At the DFT (PBEsol) level, Al6PAs5 (space group C222) (+0.75% (001) biaxial strain) shows an atomic volume of 22.6 Å³ per atom.
According to r2SCAN meta-GGA, NbZr2C (space group Cmcm) has an atomic volume of 16.8 Å³ per atom.
According to r2SCAN meta-GGA, MgVSi (space group P4/nmm) (at 4 GPa) has an atomic volume of 15.6 Å³ per atom.
At the rev-vdW-DF2 level, the Hf-Ta-In compound HfTaIn4 (space group P4/mmm) shows an atomic volume of 22.6 Å³ per atom.
According to PET-OMAD-S (machine-learned potential), HfNa2Cs2Se3S (space group P1) has an atomic volume of 36.9 Å³ per atom.
According to DFT (PBEsol), NaLiS (sodium lithium sulfide) (space group P4/nmm) has an atomic volume of 17.2 Å³ per atom.
According to MS1, Ba4GeS5 (space group I4) (remark: doubtful: the cell isn't fully relaxed) has an atomic volume of 31.5 Å³ per atom.
At the BEEF-vdW level, VPbO2 (vanadium lead oxide) (space group R-3m) shows an atomic volume of 15.1 Å³ per atom.
According to DFT (PBEsol), LaY3O6 (lanthanum yttrium oxide) (space group Cm) has an atomic volume of 13.9 Å³ per atom.
According to r2SCAN meta-GGA, Heusler FeCo2Si (uniaxial strain ε = -1.2% along [001]) has an atomic volume of 10.9 Å³ per atom.
At the DFT (PBEsol) level, the Ta-Pd compound Ta5Pd2 (space group I4/mmm) shows an atomic volume of 16.7 Å³ per atom.
According to r2SCAN meta-GGA, Ir4Ga3Al (space group P4/mmm) has an atomic volume of 13.8 Å³ per atom.
According to r2SCAN meta-GGA, the V-Al compound V5Al (space group Cmmm) has an atomic volume of 13.6 Å³ per atom.
According to PET-OMAD-S (machine-learned potential), GaAl2P3 (gallium aluminum phosphide) (space group Immm) has an atomic volume of 16.1 Å³ per atom.
According to r2SCAN meta-GGA, SrCu2O2 (strontium copper oxide) (space group I4_1/amd) has an atomic volume of 14.7 Å³ per atom.
At the vdW-DF2 level, Al2GaBN4 (space group I-42m) (-2% (001) biaxial strain) shows an atomic volume of 9.7 Å³ per atom.
At the PET-MAD-S 1.6 (machine-learned potential) level, ordered InAs0.75Sb0.25 (space group Amm2) shows an atomic volume of 30.0 Å³ per atom.
According to r²SCAN+D4, Cs2SrF4 (cesium strontium fluoride) (space group I4/mmm) (at p = 4 GPa) has an atomic volume of 21.7 Å³ per atom.
According to r2SCAN meta-GGA, BaSr2O3 (barium strontium oxide) (space group Cmcm) has an atomic volume of 18.1 Å³ per atom.
At the HSE06 hybrid DFT level, the Mg-Pt-Cu compound MgPt6Cu (space group Fm-3m) shows an atomic volume of 14.7 Å³ per atom.
According to PET-OMAD-S (machine-learned potential), pyrite-type RuS2 (space group Pa-3) (at 9 GPa) has an atomic volume of 13.8 Å³ per atom. Experimentally, RuS2 (Pa-3) at ambient pressure has a volume of 14.72 Å³/atom (diffraction).
According to B3LYP+SOC, Mg2Hg2TeSe3 (space group Fmm2) has an atomic volume of 30.6 Å³ per atom.
According to DFT (PBEsol), germanium telluride (space group Cmcm) has an atomic volume of 25.8 Å³ per atom. Measurements on GeTe (Fm-3m) find a volume of 27.16 Å³/atom (diffraction).
According to revTPSS, Sr3InO (strontium indium oxide) (space group Pm-3m) has an atomic volume of 28.1 Å³ per atom.
According to HSE06 hybrid DFT, the Ta-V-Sn compound TaVSn (space group Imma) has an atomic volume of 17.3 Å³ per atom.
At the EAM (force field) level, the Ti-Co-Cu compound Ti3Co2Cu (space group P4/mmm) (-3% (001) biaxial strain) shows an atomic volume of 14.3 Å³ per atom.
According to r2SCAN meta-GGA, CdGa2Te4 (space group P-42m) has an atomic volume of 32.8 Å³ per atom. In experiments on CdGa2Te4 (I-4), the volume is 31.32 Å³/atom (diffraction).
At the rVV10 level, AlGa5Te6 (aluminum gallium telluride) (space group Cm) shows an atomic volume of 31.4 Å³ per atom.
At the optB88-vdW level, SnReS4 (tin rhenium sulfide) (space group R3m) shows an atomic volume of 20.4 Å³ per atom.
According to DFT-LDA, RbCN (space group Pmmn) has an atomic volume of 23.6 Å³ per atom.
At the HSE06 hybrid DFT level, ordered HgS0.75Se0.25 (space group Pmn2_1) shows an atomic volume of 26.8 Å³ per atom.
According to SevenNet-0 (machine-learned potential), Ga4BAs4Sb (space group R3m) has an atomic volume of 22.5 Å³ per atom.